DFT results

HSE06 gives Nb3CoAl3Si2 (P-62m) a density of states N(E) averaged over approximately EF ± 0.2 eV of 0.282 states/eV per atom.
LDA predicts that the Ti-V-Ru compound TiV2Ru (Immm) has a density of states N(E) averaged over approximately EF ± 0.2 eV of 0.661 states/eV per atom and a Fermi-surface average of vF of 4.354 10⁵ m/s.
AM05 predicts that the Cd-Cu compound CdCu4 (I4/m) has a density of states N(E) averaged over approximately EF ± 0.2 eV of 0.286 states/eV per atom.
LDA gives V2IrC (R3m) (+0.5% uniaxial strain along [11-20]) a density of states N(E) averaged over approximately EF ± 0.2 eV of 0.628 states/eV per atom and a Fermi-surface average of vF of 2.972 10⁵ m/s.
PBEsol predicts that titanium silver boride (TiAgB) (Cmcm) ((100) in-plane biaxial strain of +2.4%) has a density of states N(E) averaged over approximately EF ± 0.2 eV of 0.444 states/eV per atom, an E(ε) − E(0) of 10.78 meV atom⁻¹ and an average in-plane stress (σxx + σyy)/2 (tensile > 0) of 5.721 GPa.
r2SCAN predicts that the Ti-Ru-Al compound TiRuAl6 (P4/mmm) has a density of states N(E) averaged over approximately EF ± 0.2 eV of 0.373 states/eV per atom.
LDA predicts that L21 TiCo2Ga ((001) in-plane biaxial strain of +4.5%, no out-of-plane cell relaxation) has a density of states N(E) averaged over approximately EF ± 0.2 eV of 0.780 states/eV per atom, a Fermi-surface average of vF of 2.273 10⁵ m/s, a DOS spin polarization near EF of 16.57 %, a largest local spin magnetic moment μ_spin of 0.407 Bohr magnetons, an E(ε) − E(0) of 60.58 meV atom⁻¹ and an average in-plane stress (σxx + σyy)/2 (tensile > 0) of 17.15 GPa.
PBEsol gives MgTi4InN2 (P-6m2) a density of states N(E) averaged over approximately EF ± 0.2 eV of 0.562 states/eV per atom, a GH of 85.32 GPa, a VRH-averaged elastic modulus E of 209.2 GPa, a single-crystal elastic constant C11 of 251.4 GPa, a single-crystal elastic constant C12 of 66.69 GPa and a single-crystal elastic constant C13 of 69.32 GPa.
vdW-DF3-opt2 gives ordered Ba0.5Ca0.5ZnSn (P-3m1) a density of states N(E) averaged over approximately EF ± 0.2 eV of 0.204 states/eV per atom.
r2SCAN predicts that Hf2NbAlC4 (Pmmm) (on the lattice of Hf2ZrAlC4) has a density of states N(E) averaged over approximately EF ± 0.2 eV of 0.130 states/eV per atom.
LDA predicts that the Mg-Co-Zn-In compound Mg2CoZn2In (C2/m) has a density of states N(E) averaged over approximately EF ± 0.2 eV of 0.478 states/eV per atom.
r2SCAN gives scandium tantalum phosphide (ScTaP2) (P4/mmm) a density of states N(E) averaged over approximately EF ± 0.2 eV of 0.478 states/eV per atom, a Fermi-surface average of vF of 7.099 10⁵ m/s, a Drude ħω_p (rms average over x, y and z) of 6.442 eV, a free-carrier plasma energy in the ab plane of 6.263 eV, a c-axis unscreened plasma energy of 6.786 eV and a directionally averaged resistivity–mean free path product of 9.132 10⁻¹⁶ Ω m².
r2SCAN gives InB4P2Sb3 (R3m) (4 GPa) a density of states N(E) averaged over approximately EF ± 0.2 eV of 0.084 states/eV per atom.
Measurements on MnCoGe (hexagonal Ni2In-type, P63/mmc) find an ordered moment of 2.4 μB (for Mn, NMR). PBEsol predicts that hexagonal MnCoGe (P63/mmc) (+1.5% uniaxial strain along [11-20]) has a density of states N(E) averaged over approximately EF ± 0.2 eV of 0.757 states/eV per atom, a DOS spin polarization near EF of -6.73 %, a largest local spin magnetic moment μ_spin of 2.467 Bohr magnetons, an E(ε) − E(0) of 2.116 meV atom⁻¹ and a tension-positive uniaxial stress of 3.789 GPa.
vdW-DF-cx gives Ga2AlN2Sb (P3m1) a density of states N(E) averaged over approximately EF ± 0.2 eV of 0.205 states/eV per atom.
In experiments on unstrained Sr2Cr3As2O2 (I4/mmm), the ordered moment is 3.34 μB (for Cr, neutron powder diffraction). LDA gives Sr2Cr3As2O2 (I-4m2) (-3% biaxial strain in the (001) plane) a density of states N(E) averaged over approximately EF ± 0.2 eV of 0.609 states/eV per atom, a DOS spin polarization near EF of 42.11 % and a largest local spin magnetic moment μ_spin of 3.065 Bohr magnetons.